With PBEsol, we obtain for SrCu₂Si₂ (I4/mmm, No. 139) a theoretical density of 5.35 g/cm³, a formation energy ΔEcp relative to the most competing phases of -9 meV per atom and an electronic density of states at the Fermi level N(EF) of 0.32 per eV per atom.
With r2SCAN, we obtain for a (031)-oriented surface of Hf₄NbGe₄ (Pnma, No. 62) an E_surf of 1.9 J/m^2.
Calculations on Rh₃Te₈ (R-3, No. 148) with a calculation of the electrons' pair interaction (RPA screening on LDA's bands) yield a Coulomb parameter μ of 0.23.
Calculations on CuGaGeTe₄ (I-4, No. 82) with r2SCAN yield a theoretical density of 5.74 g/cm³, a formation energy ΔEcp relative to the most competing phases of -6 meV per atom and a cohesive energy Ec of 3.04 eV per atom.
Calculations on hexagonal ZrP (P63/mmc) with anisotropic Eliashberg theory in PBEsol yield an anisotropic Eliashberg Tc of 0.0 K.
Calculations on a (101)-oriented surface of PrPd₄Sb₂ (P4₂/mnm, No. 136) with r2SCAN yield a vacuum work function of 3.5 eV.
With AMSET without the carriers' screening of phonons (r2SCAN's bands fitted to HSE06's, with spin-orbit coupling), we obtain for Cd₃BeS₄ (Pmn2₁, No. 31) (temperature: 900, bands: hse06, carriers: holes, doping: 19) a Seebeck coefficient calculated with AMSET at 900 K and a hole concentration of 10¹⁹ cm⁻³ of 507 μV/K, a maximum p-type power factor at 900 K from AMSET of 7.6 μW/(cm K²), an AMSET best-axis power factor S²σ at optimal hole doping at 900 K of 8.0 μW/(cm K²), an AMSET p-type PF_best/PF_worst at 900 K and the optimal doping for the best axis of 1.1 and a maximum p-type thermoelectric figure of merit at 900 K (assumed κL) of 0.51.
With HSE06, we obtain for Rb₄MgF₆ (R-3c, No. 167) a calculated VBM–CBM gap of 7.8 eV.
With r2SCAN, we obtain for Na₂ZnGeO₄ (P2/m, No. 10) a theoretical density of 4.98 g/cm³, a formation energy ΔEcp relative to the most competing phases of 88 meV per atom and a cohesive energy Ec of 4.16 eV per atom.
Calculations on MgGa₂O₄ (magnesium gallium oxide) (P2₁/c, No. 14) with r2SCANh, of the electrons alone, at long wavelengths yield a birefringence Δn of 0.046 and an optical index n of 1.764. Experiment gives MgGa2O4 (spinel, Fd-3m) a refractive index of 1.869 (single crystal, at 800 nm, ellipsometry).
With PBEsol, we obtain for W2B (I4/m) an average volume per atom of 12 A^3/atom. Measurements on W2B (I4/mcm) find a volume of 12.26 Å³/atom (diffraction).
Calculations on Sr3MnTi2O9 (P-3m1) with r2SCAN+U yield an average volume per atom of 12 A^3/atom.